* cubic Laves phase Al2Sc: GGA-PBEsol (remark: without LO-TO splitting) top zone-centre optical mode 474 cm⁻¹
* Pb2F2ClBr (#99), -3% uniaxial strain parallel to [100]: r²SCAN calculated smallest direct gap 3.488 eV
* BeSnSe2 (#166): PET-OMat-S (machine-learned potential) VRH shear modulus G 14.45 GPa, Young's modulus (Voigt–Reuss–Hill average) 40.25 GPa, C11 72.24 GPa, C12 55.20 GPa, C13 47.15 GPa, C33 128.5 GPa
* BiTaK2O6 (#6), fixed K2TaNbO6 cell: GGA-PBEsol (remark: doubtful) density of states within about 0.2 eV of the Fermi energy 0.052 states/eV per atom
* Zn2Na2O3 (#14), ε_biax = -2.4% in the (100) plane: GGA-PBEsol conduction-band effective mass 0.24 m0
* simple cubic bismuth: GGA-PBEsol cell volume per atom 33.5 Å3/atom; vs lab value: Bi (R-3m): volume 35.38 Å³/atom (diffraction)
* zinc-blende aluminium phosphide, ε_biax = +0.8% in the (001) plane: GGA-PBE cell volume per atom 21.1 Å3/atom
* AlRuLa2O6 (#148): PET-OMat-S (machine-learned potential) cell volume per atom 11.9 Å3/atom
* NbHfCl6 (#225): SCAN (remark: doubtful: it includes the strain energy of another functional's geometry) E_f -1.48 eV/atom
* magnesium metagermanate (MgGeO3) (#140): MACE-MPA-0 (machine-learned potential) cell volume per atom 9.8 Å3/atom; vs lab value: MgGeO3 (C2/c): volume 10.88 Å³/atom (293 K, diffraction)
* WO3 (Pm-3m), +2% biaxial strain in the (001) plane: PET-OMat-S (machine-learned potential) cell volume per atom 14.9 Å3/atom; vs lab value: unstrained WO3 (P21/c): volume 13.22 Å³/atom (diffraction)
* Al3GaSe6 (#8): r²SCAN conduction-band effective mass 0.16 m0